First-principles data

Experiment gives NiPr (Cmcm) a volume of 22.06 Å³/atom (diffraction).
Task: estimate the AM05 result for CrB-type NiPr.
Answer: mean atomic volume 21.4 Å³/atom